Within DFT (PBE), a neutral N self-interstitial in yttrium scandium gallium nitride YScGaN3 [P3m1] (24-atom cell, μ_i = μ_i(pure element)) is found to have an energy of formation of 3.00 eV. A (11-20)-oriented surface of Ga2NAs [P3m1] (slab thickness = 7.1 Å) was studied in r2SCAN meta-GGA, where its E_vac − E_VBM equals 5.14 eV. In at the Cd position (site 4 of 4) in cadmium mercury telluride Cd2HgTe3 [Pm] (1/8 substitution) was studied in rev-vdW-DF2 (remark: doubtful: it includes the strain energy of another functional's geometry), where its energy of substitution equals 0.57 eV. A neutral vacancy on the Mn sublattice in manganese cobalt nitride Mn2Co2N [Cmmm] (25-atom host supercell) was studied in DFT (PBEsol), where its mean density of states in a window of roughly ±0.4 eV centred on E_F equals 0.956 states/eV per atom, its electron spin polarization in an energy window around E_F equals 9.59 %, its total magnetic moment per cell equals 28.53 μ_B and its maximum local spin moment equals 2.068 μ_B. Al2TeSe [R3m] was studied in HSE06 hybrid DFT, where its computed widest gap in the density of states around E_F equals 1.542 eV and its computed HOMO-LUMO energy gap ΔE_HL equals 1.542 eV. Within DFT (PBEsol), a neutral N vacancy (site 1 of 3) in Hf4Nb2C3N3 [Pm] (24-atom cell) is found to have a mean density of states in a window of roughly ±0.4 eV centred on E_F of 0.292 states/eV per atom. Within r2SCAN meta-GGA, a (11-20)-oriented surface of trigonal barium silicide [P-3m1] (slab thickness = 6.1 Å) is found to have a computed band gap of 0.00 eV. Experiment gives bulk BaSi2 (phase not stated) a band gap of 1.3 eV (indirect, approximate). SnGeSi4 [Imm2] was studied in r2SCAN meta-GGA, where its ΔE_f equals 0.07 eV/atom. The (010) surface of Cd2ZnSTe2 [Cm] (6.6 Å film) was studied in PBE0@PBE, where its computed minimum direct band gap equals 3.128 eV. Within PBE+D3(BJ), Nb5W3Se8S8 [P1] is found to have a volume per atom of 19.6 Å³ per atom. S at the N position (site 4 of 4) in α-trisilicon tetranitride (1/16 substitution) was studied in LAK, where its computed widest gap in the density of states around E_F equals 4.697 eV and its computed HOMO-LUMO energy gap ΔE_HL equals 0.000 eV. Experiment gives undoped Si3N4 (P31c) an optical gap of 5.6 eV (powder, diffuse reflectance edge). A (0001)-oriented surface of La-Y compound La3Y [P63/mmc] (slab thickness = 6.0 Å) was studied in DFT (PBE), where its γ_surf equals 0.70 J m-2.